Computed values

CaRhIrSn<sub>2</sub> (P4/nmm) by HSE06 → theoretical band gap 0.00 eV
cobalt monotelluride (CoTe) (P6<sub>3</sub>/mmc) by HSE06 → theoretical band gap 0.00 eV
C<sub>5</sub>H<sub>5</sub>Br<sub>2</sub>N<sub>3</sub> (Pbcn) by HSE06 → theoretical band gap 3.64 eV
FeNi3 (Imm2) by r²SCAN → theoretical band gap 0.00 eV
CmP<sub>5</sub> (P2<sub>1</sub>/m) by HSE06 → theoretical band gap 0.60 eV
ordered In<sub>0.5</sub>Al<sub>0.5</sub>N (Pmc2<sub>1</sub>) by HSE06 → theoretical band gap 2.51 eV [experimental value: In0.5Al0.5N (alloy, wurtzite, P63mc): optical gap 2.56 eV (film, sputtered on sapphire, degenerate n-type 10^20-10^21 cm-3, Burstein-Moss shifted)]
Cs<sub>2</sub>Pu<sub>3</sub>Se<sub>6</sub> (C2/m) by HSE06 → theoretical band gap 0.84 eV
Ca3Ag3AsP2 (P-62m) by HSE06 → theoretical band gap 0.00 eV
Pa<sub>2</sub>Pu<sub>3</sub>ZrN<sub>6</sub> (C2/m) by HSE06 → theoretical band gap 0.00 eV
Sr2AlSbO6 (Fm-3m) by HSE06 → theoretical band gap 4.13 eV
KCdMnCl<sub>5</sub> (C2/c) by r2SCAN+U+rVV10 → theoretical band gap 3.82 eV
YAgS2 (Imma) by HSE06 → theoretical band gap 1.79 eV
ThAgSn (P63/mmc) by r²SCAN → theoretical band gap 0.00 eV
ordered Mg<sub>0.2</sub>Zn<sub>0.8</sub>Se (P3m1) by HSE06 → theoretical band gap 2.52 eV
RbScSe<sub>4</sub> (P4/nbm) by HSE06 → theoretical band gap 0.92 eV
Li5Sr2Ag5 (Pmmm) by r²SCAN → theoretical band gap 0.00 eV
Mn<sub>3</sub>TiO<sub>6</sub> (P1) by HSE06 → theoretical band gap 1.40 eV
PbPdF<sub>5</sub> (C2/c) by HSE06 → theoretical band gap 3.04 eV
Cs2TiW3O12 (R-3m) by HSE06 → theoretical band gap 3.85 eV [experimental value: CsTi0.5W1.5O6 (alloy, Fd-3m): band gap 3.5 eV (diffuse reflectance)]
AuIr<sub>2</sub>Te<sub>4</sub> (Fd-3m) by HSE06 → theoretical band gap 0.00 eV
Au<sub>3</sub>Sb<sub>2</sub> (C2/c) by r²SCAN → theoretical band gap 0.00 eV
SrPd<sub>2</sub>Sb (Pnma) by r²SCAN → theoretical band gap 0.00 eV
La<sub>2</sub>EuB<sub>2</sub>N<sub>4</sub> (Immm) by HSE06 → theoretical band gap 0.00 eV
Ba<sub>3</sub>ZnIn<sub>2</sub> (Cmmm) by r²SCAN → theoretical band gap 0.00 eV